Task: estimate the CCSD(T)//ωB97X-D3(BJ) result for the loss of I⁻ from SiOI on gas-phase electron attachment to leave neutral SiO (remark: not checked against measurements).
Answer: thermochemical threshold energy at 0 K -2.51 eV

Q: What does optB88-vdW//r2SCAN+rVV10 give for the reaction Ru(EtCp)(dmpd) → C14H19Ru* + H* (by C-H scission; Ru(EtCp)(dmpd) = (2,4-dimethylpentadienyl)(ethylcyclopentadienyl)ruthenium) at a full inhibitor layer of butylphosphonic acid (bound by BuPO3H2 → PC4H10O3* + ½ H2; 5.7 per nm²), less one molecule per cell, on pristine Ru(0001) (1.57 nm² of surface per supercell) (remark: not checked against measurements; a product has no bond to the surface, and might desorb; the reference layer relaxed to a lower form)?
A: The reaction energy (from the separated reactants to the adsorbed products) is 0.34 eV.

Q: What does DD-PBE0 give for O_i in a-In-Ga-O (In:Ga = 3:1) (at a site where it rests at charge 0 as a peroxide ion, with O bonded to Ga at 2.03 Å, Ga at 2.03 Å, In at 2.22 Å, and O bonded to In at 2.25 Å, In at 2.29 Å) (remark: a learned potential made the glass; not checked against measurements, and a related check on crystals missed; a single hole may be bound too weakly; one site in one model)?
A: The transition level below conduction band (0/-1) is 0.50 eV, the transition level below conduction band (-1/-2) is 1.75 eV, the transition level above valence band (0/-1) is 2.60 eV and the transition level above valence band (-1/-2) is 1.36 eV.

Q: What does r2SCAN-D4//ωB97X-D3(BJ) give for gaseous GeH3(SH) (name: (sulfanyl)germane) (remark: not checked against measurements)?
A: The vertical ionization energy is 9.52 eV and the adiabatic ionization energy is 9.32 eV.

Task: estimate the ωB97M-V//ωB97X-D3(BJ) result for gaseous Mo(allyl)3⁺ (singlet, cation of: tris(allyl)molybdenum) (remark: a ground state's spin is unsure).
Answer: electronic energy of the triplet relative to the singlet 0.00 eV

Task: estimate the CCSD(T)//PBE0-D3(BJ) result for gaseous RhCl3 (10 Pa in 100 Pa of N2) (remark: not checked against measurements; a ground state's spin is unsure).
Answer: log10 of the equilibrium fraction of formula units that are monomers (100 °C) -7.0, log10 of the equilibrium fraction of formula units that are monomers (200 °C) -4.1, log10 of the equilibrium fraction of formula units that are monomers (300 °C) -2.2 and log10 of the equilibrium fraction of formula units that are monomers (400 °C) -0.9

Task: estimate the rev-vdW-DF2//r2SCAN+rVV10 result for the reaction Zn* + 2 F* + en(g) → Zn vacancy + ZnF2(en)(g) (en = ethylenediamine) at a top Zn atom (originally bonded to 4 F and 1 O) on surface-fluorinated wurtzite ZnO(10-10), θ(F) = 11.9 nm⁻² (periodic surface cell, 1.34 nm² in area) (remark: not checked against measurements; the surface is metastable, as it has a lower form).
Answer: overall reaction energy per atom removed 0.76 eV

Task: estimate the harmonic transition-state theory on RPBE//rev-vdW-DF2 result for the dissociation of adsorbed Al(CH₃)₃Cl into adsorbed Al(CH₃)₃ and Cl on the Al/Ir-terminated IrAl(110) surface (remark: a bond is so stretched that an adsorbate may be little more than its pieces; further bonds break past the saddle).
Answer: log10 of the backward rate constant in s⁻¹ (300 °C, per site at unit coverages) 4.6

Q: What does ωB97M-V//ωB97X-D3(BJ) give for gaseous Ir(CO)(py) (name: carbonyl(pyridine)iridium) (remark: not checked against measurements; a ground state's spin is unsure; spin-contaminated)?
A: The adiabatic electron affinity is 0.79 eV.

Q: What does B3LYP-D4/C-PCM with no outer waters give for aqueous-phase [Zn(C₂H₃O₂)(OH)(H₂O)₃] (trigonal bipyramidal, singlet, ligand bound by 1 carboxyl O; ligand, in any protonation state: acetate)?
A: The O-H bond length of the most positive H is 0.971 Å, the zero-point energy is 356.1 kJ/mol and the coordination number of Zn is 5.

Task: estimate the RPBE result for the hcp-Ru(0001)/rocksalt-TiN(001) (4 atomic layers)/hcp-Ru(0001) junction (stack listed bottom to top, 16:11:16 surface unit cells, maximum strain 2.1%, twist between close-packed rows of successive crystals 4° then 4°) (remark: the same calculation in r2SCAN missed its lab check; an idealized interface).
Answer: work of adhesion (between the TiN and the upper Ru) 1.39 J/m²

Task: estimate the PBEsol on r2SCAN geometries result for the recoil ejection of Si(OH) from the surface of Si(100)-(2×1), with one OH and one H on each dimer, and every OH on the same side of the row (entire Si(OH) fragment knocked perpendicularly away from the surface, initially held by 3 Si–Si bonds with its Si atom 2.04 Å lower than the highest atom, lateral cell area 1.18 nm², 0 K) (remark: the same calculation in r2SCAN missed its lab check on differences between elements' cohesive energies).
Answer: frozen-atom removal energy (to take neutral Si(OH) far away with every atom frozen) 6.30 eV

Q: What does PBE0-D3(BJ)//ωB97X-D3(BJ) give for the gas-phase dissociative ionization e⁻ + CH2FCH2 → C2H3F⁺ + H + 2 e⁻ (parent molecule: 2-fluoroethyl radical) (remark: not checked against measurements)?
A: The thermochemical threshold energy at 0 K is 11.51 eV.

Task: estimate the detailed balance with unit sticking on RPBE//rev-vdW-DF2 result for the Al(N(CH₃)₂)2Cl adsorbate on the (110) face of NiAl terminated by aluminum and nickel (remark: the same calculation in rev-vdW-DF2 missed its lab check on binding energies).
Answer: log10 of the desorption rate constant in s⁻¹ (200 °C) 9.6, log10 of the desorption rate constant in s⁻¹ (300 °C) 11.4 and log10 of the desorption rate constant in s⁻¹ (400 °C) 12.6

Q: What does optB88-vdW//rev-vdW-DF2 give for the reaction W(CH3)2(CH)* → W(CH3)2* + CH* on W(110) (remark: this method puts whole depositions too far uphill)?
A: The reaction energy (each species adsorbed separately) is -0.44 eV.

Q: What does r2SCAN+SOC + Boltzmann transport with a constant mean free path give for trigonal Al₂YGe₂ in P-3m1, no. 164 (DFT-r2SCAN optimised crystal structure) (remark: not checked against measurements)?
A: The transverse orbital magnetoresistance Δρ/ρ (averaged over three axes, with field times mean free path at 100 T nm) is 0.74 %, the transverse orbital magnetoresistance Δρ/ρ (averaged over three axes, with field times mean free path at 1000 T nm) is 25 %, the longitudinal orbital magnetoresistance Δρ/ρ (averaged over three axes, with field times mean free path at 100 T nm) is 0.57 % and the longitudinal orbital magnetoresistance Δρ/ρ (averaged over three axes, with field times mean free path at 1000 T nm) is 25 %.

Task: estimate the r2SCAN+SOC + Boltzmann transport with a constant mean free path result for orthorhombic In₄Rh₂Hf₅ in Pbam, no. 55 (r2SCAN-relaxed structure, c < a < b) (remark: not checked against measurements).
Answer: transverse orbital magnetoresistance Δρ/ρ (averaged over three axes, with field times mean free path at 100 T nm) 5.6 %, transverse orbital magnetoresistance Δρ/ρ (averaged over three axes, with field times mean free path at 1000 T nm) 150 %, longitudinal orbital magnetoresistance Δρ/ρ (averaged over three axes, with field times mean free path at 100 T nm) 1.3 % and longitudinal orbital magnetoresistance Δρ/ρ (averaged over three axes, with field times mean free path at 1000 T nm) 14 %

Task: estimate the PBEsol on HSE06 geometries result for an O vacancy (charge +2; 2.8 Å into the amorphous In3GaZn2O8 from the interface; nearest its centre are Zn at 2.2 Å, O at 2.3 Å and Ga at 2.5 Å) in a stack of amorphous Al2O3 on amorphous In3GaZn2O8 (remark: atoms' shifts narrowly missed their lab check; one small model of the interface; includes a wider rearrangement of the stack; atoms move off their sites).
Answer: initial-state O 1s binding-energy shift caused by the defect (one atom 3.0 Å from the defect's centre) 0.32 eV, initial-state O 1s binding-energy shift caused by the defect (one atom 3.1 Å from the defect's centre) -0.27 eV, initial-state In 3d binding-energy shift caused by the defect (one atom 3.2 Å from the defect's centre) 0.35 eV, initial-state O 1s binding-energy shift caused by the defect (mean over 2 atoms 3.2 Å from the defect's centre, the lower in value of 2 sorts there) 0.18 eV, initial-state O 1s binding-energy shift caused by the defect (one atom 3.2 Å from the defect's centre, the higher in value of 2 sorts there) 0.41 eV and initial-state In 3d binding-energy shift caused by the defect (one atom 3.4 Å from the defect's centre) 0.16 eV

Task: estimate the r2SCAN-D4//ωB97X-D3(BJ) result for the gas-phase dissociative ionization e⁻ + Hf(SMe)4 → Hf(SMe)3 + SMe⁺ + 2 e⁻ (remark: not checked against measurements).
Answer: thermochemical threshold energy at 0 K 12.97 eV

Q: What does ωB97M-V//ωB97X-D3(BJ) give for the gas-phase dissociation As(OEt)3⁺ → As(OEt)2 + OEt⁺ (rearranged) (remark: not checked against measurements)?
A: The dissociation energy at 0 K is 0.81 eV.

Task: estimate the ωB97M-V//ωB97X-D3(BJ) result for gaseous Ti(NEtMe)⁺ (rearranged, cation of: (ethylmethylamido)titanium).
Answer: ground-state spin multiplicity 3

Q: What does harmonic transition-state theory on RPBE//rev-vdW-DF2 give for the dissociation of adsorbed AlH₂Br into adsorbed AlHBr and H on Mo(110) (remark: a bond is so stretched that an adsorbate may be little more than its pieces)?
A: The log10 of the backward rate constant in s⁻¹ (300 °C, per site at unit coverages) is 13.1.

Task: estimate the r2SCAN+rVV10//rev-vdW-DF2 result for SiHCH₃ surface species on an WSi₂(112) slab (tetragonal, Si-terminated) (remark: the same calculation in rev-vdW-DF2 missed its lab check).
Answer: formation energy (against CH4(g), SiH4(g) and H2(g)) -0.58 eV

Q: What does harmonic transition-state theory on rev-vdW-DF2 give for the reaction Al(C2H5)2(Cp)* → Al(C2H5)(Cp)* + C2H5* on Al-terminated Al3Ti(110) (remark: this method missed its lab check on barriers; the barrier may be far too high, as the path may not begin at the reactant's lowest pose; the saddle is mainly another motion than the bond's breaking)?
A: The log10 of the forward rate constant in s⁻¹ (200 °C) is 6.8, the log10 of the forward rate constant in s⁻¹ (300 °C) is 8.0, the log10 of the forward rate constant in s⁻¹ (400 °C) is 8.8, the log10 of the backward rate constant in s⁻¹ (300 °C, per site at unit coverages) is 4.2 and the log10 of the reaction probability per collision from the gas (300 °C) is -1.3.

Q: What does r2SCAN give for Al-terminated θ-CuAl2(110) with 8.0 C atoms per nm², deposited at random and annealed (mean of 2 samples, cut with its top layer 1.35 Å above the next (Al) layer, termination variant 1, 163 Å² surface cell)?
A: The mean Al-C bond length between added atoms and the substrate is 2.05 Å and the mean Cu-C bond length between added atoms and the substrate is 2.30 Å.

Task: estimate the r2SCAN result for an O atom (of a hydroxyl; neighbours Ga at 1.92 Å (which has 4 O), Zn at 2.01 Å (4 O), Zn at 2.18 Å (4 O); H at 0.985 Å; 0.98 Å from the defect) at interstitial H (charge +1; as a hydroxyl; nearest metals Ga at 2.4 Å, Zn at 2.5 Å, Ga at 2.7 Å, Ga at 2.8 Å and Zn at 2.8 Å) in amorphous Ga-Zn oxide (Ga:Zn = 2:1) (remark: such values missed their lab check; a learned potential made the glass).
Answer: quadrupole coupling C_Q of ¹⁷O -5.15 MHz and field-gradient asymmetry η 0.79

Q: What does r2SCAN+rVV10 give for a single Cr atom on unsupported monolayer hexagonal BN with a six-atom ring hole passivated by 6 H, one per rim atom (as adsorbed)?
A: The Bader charge of Cr is 0.18 e, the Hirshfeld moment of Cr is 5.54 μB, the net spin moment is 6 μB and the shortest Cr-B distance is 2.58 Å.

Q: What does rev-vdW-DF2 give for orthorhombic RuB₂ in Pmmn, no. 59 (remark: has imaginary modes)?
A: The volume is 9.0 Å³ per atom.
As measured, it has a volume of 8.97 Å³/atom (diffraction).

Q: What does r2SCAN give for an SnS-type monolayer of SnS (at +1% biaxial strain, uniform polarization reversal at fixed lattice) (remark: not checked against measurements)?
A: The switching barrier is 182.59 meV per 4-atom cell.

Task: estimate the ωB97M-V//ωB97X-D3(BJ) result for the gas-phase dissociative electron attachment e⁻ + GaH3(NCMe) → GaH3⁻ + MeCN (NCMe: acetonitrile) (remark: not checked against measurements).
Answer: thermochemical threshold energy at 0 K 0.31 eV

Task: estimate the B2GP-PLYP-D3(BJ)//ωB97X-D3(BJ) result for the gas-phase dissociative electron attachment e⁻ + Hf(MeCp)(NMe2)2 → Hf(NMe2)2⁻ + MeCp (remark: not checked against measurements).
Answer: thermochemical threshold energy at 0 K 4.33 eV

Q: What does HSE06 on r2SCAN geometries give for rhombohedral InGaZnO₄ (R3m) with Lu substituting for 25% of the In (3.1×10²¹ dopants per cm³) (gallium and zinc occupying different crystal layers, neutral dopant superlattice, r2SCAN cell parameters of the undoped host, SOC excluded) (remark: not checked against measurements)?
A: The shift of the valence band edge on doping (aligned at the host's cores) is -0.020 eV, the spectral weight kept by the valence band edge is 99 %, the share of the valence band edge on Lu is 0.3 %, the shift of the conduction band edge on doping (aligned at the host's cores) is 0.266 eV, the spectral weight kept by the conduction band edge is 96 % and the share of the conduction band edge on Lu is 2.7 %.